{"compound": "VCoO4", "space_group": "No. 63", "method": "r2SCAN+U+rVV10", "volume [Å³/atom]": 10.5}
{"compound": "Fe3TaB2", "space_group": "No. 191", "system": "spin-unpolarized", "method": "DFT-PBE", "density [g/cm³]": 10.25, "cohesive energy [eV/atom]": 6.26, "states at Fermi level [per eV per atom]": 1.00}
{"compound": "GdAlO3 perovskite", "space_group": "Pnma", "method": "r2SCAN+rVV10", "volume [Å³/atom]": 10.3, "lab value": "volume 10.38 Å³/atom (295 K, diffraction)"}
{"compound": "PbRb2O2F2", "space_group": "No. 55", "method": "DFT-r2SCAN", "density [g/cm³]": 5.63, "energy above competing phases [meV/atom]": 56, "cohesive energy [eV/atom]": 3.68}
{"compound": "GdWB2", "space_group": "Pmmn", "method": "DFT-r2SCAN", "net moment [μB/atom]": 0.00}
{"compound": "zinc tungsten oxide", "space_group": "No. 181", "method": "DFT-PBE", "energy of formation [eV/atom]": -1.95, "lab value": "ZnWO4 (P2/c): formation enthalpy -1235 kJ/mol, or -2.134 eV/atom (298 K)"}
{"compound": "LTON", "space_group": "No. 164", "method": "DFT-r2SCAN", "energy of formation [eV/atom]": -2.95}
{"compound": "1T-niobium(IV) sulfide", "method": "r2SCAN+rVV10", "volume [Å³/atom]": 19.4}
{"compound": "YScS2", "space_group": "R-3m", "method": "DFT-r2SCAN", "net moment [μB/atom]": 0.00}
{"compound": "TiLi2N2", "space_group": "No. 164", "method": "DFT-HSE06", "energy of formation [eV/atom]": -1.15}
{"compound": "Fe3CaO5", "space_group": "No. 12", "method": "DFT-r2SCAN", "energy of formation [eV/atom]": -1.92}
{"compound": "Sn4NiMn4", "space_group": "No. 194", "method": "DFT-r2SCAN", "net moment [μB/atom]": 0.00}